Calculated properties

According to r2SCAN, K2LaCuNbO7 in I4mm has a density of 4.88 g/cm³, an energy above competing phases of 91 meV/atom, a cohesive energy of 5.24 eV/atom and a states at Fermi level of 0.23 per eV per atom. According to r2SCAN, AcThTaO<sub>6</sub> in Cmc2<sub>1</sub> has a volume of 14.5 Å³/atom. As measured, YCrO3 (Pnma) has a density of 5.746 g/cm³ (perovskite, from unit-cell volume). At the PBE level, YCrO3 in Pnma shows a density of 5.66 g/cm³, an energy above competing phases of -24 meV/atom and a cohesive energy of 6.34 eV/atom. According to r2SCAN+rVV10, Cs<sub>2</sub>Si<sub>2</sub>S<sub>5</sub> in R3 has a net magnetic moment of 0.00 μB/atom. According to PBE, TmMg<sub>2</sub> in P6<sub>3</sub>/mmc has a formation energy of -0.05 eV/atom. According to HSE06, Lu2AgNbO6 in R3 has a formation energy of -2.80 eV/atom. At the r2SCAN level, Gd<sub>2</sub>OsB<sub>6</sub> in Pbam shows a net magnetic moment of 1.56 μB/atom. According to PBE, CaTm<sub>2</sub>O<sub>4</sub> in Fd-3m (remark: 4f levels left out) has a calculated least direct gap of 4.21 eV. According to r2SCAN, Y2MgSn2 in P4/mbm has a bulk modulus of 66 GPa. According to PBE, Nb<sub>3</sub>Co<sub>2</sub>Ni<sub>4</sub>Ga<sub>3</sub> in P-3m1 has a density of 8.69 g/cm³, an energy above competing phases of 24 meV/atom, a cohesive energy of 5.14 eV/atom and a states at Fermi level of 0.57 per eV per atom. According to HSE06, Tl<sub>3</sub>Cd<sub>2</sub>AsI<sub>4</sub> in P-4m2 has a calculated band gap of 1.08 eV. According to r2SCAN, Li<sub>3</sub>BaCd<sub>6</sub> in P6/mmm has a calculated band gap of 0.00 eV. At the r2SCAN+U level, LiV<sub>2</sub>F<sub>6</sub> in P-31c shows a largest atomic moment of 2.20 μB, a magnetisation of 0.59 T and a lead of parallel spins over the best other order of 9 meV per magnetic atom. At the diffusion Monte Carlo on cohesion (with LDA's fixed nodes) level, Zr<sub>2</sub>N<sub>2</sub>S in P-3m1 shows a cohesive energy by diffusion Monte Carlo of 6.91 eV per atom. According to r2SCAN+U, TlMoF<sub>4</sub> in I4<sub>1</sub>md has a density of 5.86 g/cm³ and an energy above competing phases of 119 meV/atom. According to HSE06, KLiB2O4 in P21 has a net magnetic moment of 0.00 μB/atom. As measured, Li2CO3 (C2/c) has a formation enthalpy of -1215.9 kJ/mol (298 K). At the HSE06 level, zabuyelite (Li2CO3) in C2/c shows a formation energy of -1.97 eV/atom. At the HSE06 level, CrMoO<sub>3</sub> in R-3 shows a calculated band gap of 2.55 eV. According to r2SCAN, Li4Ti3Cl8 in R3m has a largest atomic moment of 1.44 μB and a magnetisation of 0.00 T. Experimentally, BiBr3 (P21/c) has a formation enthalpy of -264 kJ/mol. At the PBE level, BiBr<sub>3</sub> in Imma shows a formation energy of -0.71 eV/atom. Experiment gives Cu4NiSi2S7 (C2) a volume of 17.69 Å³/atom (diffraction). At the r2SCAN level, Cu<sub>4</sub>NiSi<sub>2</sub>S<sub>7</sub> in P1 shows a volume of 17.4 Å³/atom. At the r2SCAN level, NaLaNbMoO<sub>6</sub> in P2<sub>1</sub> shows a density of 5.88 g/cm³, an energy above competing phases of 41 meV/atom and a cohesive energy of 6.21 eV/atom. At the r2SCAN level, MnWF<sub>6</sub> in R-3 shows a largest atomic moment of 4.22 μB, a magnetisation of 0.31 T and a lead of parallel spins over the best other order of -38 meV per magnetic atom. At the r2SCAN+U level, Cd<sub>2</sub>NiO<sub>2</sub>(BO<sub>3</sub>) in Pbam shows a volume of 11.1 Å³/atom.